First-principles data

| Crystal | Symmetry | System | Theory | Remark | Result | expt. |
|---|---|---|---|---|---|---|
| orthorhombic Bi2 Ca4 O2 Sr1 | Pmm2 | - | PBEsol | - | formation energy -1.82 eV per atom | - |
| triclinic C₁₄H₄S₁₂ | P1̄ | under 6 GPa pressure | PET-OMat-S+D3(BJ) (machine-learned potential) | - | atomic volume 11.9 Å³/atom | C14H4S12 (P-1) at ambient pressure: volume = 15.67 Å³/atom (292 K, diffraction) |
| hexagonal In2 Ir1 Mg4 Pd1 | P6̄m2 | - | HSE06 | - | lowest zone-centre optic mode frequency (negative when imaginary) 59.61 1/cm | - |
| hexagonal C2 Ga1 W3 | P6₃/mmc | - | r2SCAN | - | atomic volume 12.4 Å³/atom | - |
| orthorhombic C1 Hf2 Hg1 | Cmcm | - | PET-OMAD-S (machine-learned potential) | - | atomic volume 16.5 Å³/atom | - |
| rhombohedral Au1 Ga1 Se2 | R3̄m | - | PET-OMAD-S (machine-learned potential) | - | G_VRH 17.53 GPa; Hill-averaged Young's modulus 47.92 GPa; ν_VRH 0.367 | - |
| tetragonal Ir2 Ti1 Y1 Zr1 | I4̄m2 | - | PET-OMAD-S (machine-learned potential) | - | formation energy -0.70 eV per atom | - |
| monoclinic Br1 Cl1 Cu2 I4 | Pm | - | r2SCAN+D4 | doubtful: it includes the strain energy of another functional's geometry | formation energy -0.44 eV per atom | - |
| orthorhombic nickel oxide | Pca2₁ | same cell size and shape as SnO | HSE06 | doubtful | calculated Eg 2.28 eV | unstrained NiO (Fm-3m): band gap = 3.55 eV (dip-coated, fired at 400 C) |
| tetragonal Bi1 In2 Li1 Se2 | I4̄m2 | - | PBEsol | without LO-TO splitting | top zone-centre optical mode 350 1/cm | - |
| orthorhombic Cu1 Pt1 | Pmmn | - | vdW-DF3-opt1 | - | density of states within about 0.2 eV of the Fermi energy 0.534 states/eV per atom; mean carrier speed at the Fermi energy 5.518 10⁵ m/s | - |
| monoclinic Ge1 Mn1 O4 | C2/m | - | rVV10 | - | bulk modulus B 75 GPa | - |
| monoclinic C₁₆H₆Cl₂N₄ | P2₁/c | under 1 GPa pressure | LDA | - | atomic volume 9.7 Å³/atom | C16H6Cl2N4 (P21/c) at ambient pressure: volume = 11.69 Å³/atom (296 K, diffraction) |
| orthorhombic Pb2 S1 Sn1 Te2 | Imm2 | - | HSE06 | - | calculated Eg 0.52 eV | - |
| LiCa2AgP2 | P-6m2 | - | r2SCAN | - | directionally averaged hole effective mass (harmonic mean) 0.165 m_e; G_VRH 40.34 GPa; Hill-averaged Young's modulus 99.20 GPa; elastic modulus C11 140.3 GPa; elastic modulus C12 51.27 GPa | - |
| monoclinic pentavanadium octasulfide | C2/m | (100) biaxial strain, ε = +1% | r2SCAN | - | lattice parameter along the a axis 11.30 Å; length of lattice vector b 6.996 Å; unit-cell parameter c 8.084 Å; volumetric mass density 3.675 g/cm3; ⟨dNN⟩ 2.372 Å; minimum first-shell distance around S 2.292 Å | V5S8 (C2/m): b = 6.65 Å (powder X-ray diffraction, on the paper's own axes); unstrained V5S8 (C2/m): density = 3.9 g/cm³ (single crystal, F2/m setting, measured density) |